Calculated properties

crystal	space group	system	functional	remark	theoretical bandgap [eV]	observed
hexagonal cadmium sulfide	P6_3mc, #186	+1.5% (10-10) biaxial strain, out-of-plane dimension fixed	GLLB-SC	-	2.26	unstrained CdS (zincblende, F-43m): band gap 2.4 eV (300 K, direct)
cubic VCoSi	F-43m, #216	-	GW (G₀W₀@PBE)	-	0.80	-
rhombohedral Hf3SSe5	R3, #146	(0001) biaxial strain, ε = +1%	DFT (LDA)	-	0.50	-
ZrSnSe2Te2	P-6m2	at 3 GPa	DFT-PBE	-	0.00	-
2H-gallium phosphide	-	-	PBE0@PBE	-	2.70	GaP (P63mc): band gap 2.19 eV (nanostructure, film, 10 K, photoluminescence excitation)
rhombohedral CrFe3O6	R3, #146	at the lattice parameters of TiFe3O6	vdW-DF-cx	-	0.00	-
trigonal SbGaN2	P3m1, #156	-	DFT (r2SCAN)	doubtful: the gap is so narrow that the bands may be crossed or inverted	0.12	-
monoclinic RuNi3Ge4	Pm, #6	uniaxial [001] strain of +2.4%	DFT (r2SCAN)	-	0.00	-
tetragonal TiSnS4	I-4, #82	-	GW (G₀W₀@PBE)	-	2.08	-
hexagonal scandium nitride	P6_3/mmc, #194	-	hybrid DFT (HSE06)	-	1.43	ScN (Fm-3m): band gap 0.9 eV
rhombohedral PbMgSe2	R-3m, #166	under 1 GPa pressure	DFT (r2SCAN)	-	1.01	-
monoclinic PtCu5	P2/m, #10	at the lattice parameters of PtNi5	DFT-PBE	-	0.00	-
BiSb3Se3Te3	Cm	-	revTPSS	doubtful: the gap is so narrow that the bands may be crossed or inverted	0.13	-
GaAlB2N4	P-6m2	at 4 GPa	PBE+D3(BJ)	-	2.07	-
cubic Fe7Co	Im-3m, #229	-	DFT (r2SCAN)	-	0.00	-
hexagonal lanthanum oxide	P-3m1, #164	+1.5% uniaxial deformation along [1-100], cell otherwise fixed	HSE06@PBE	-	5.63	unstrained La2O3 (P-3m1): band gap 6.0 eV (approximate)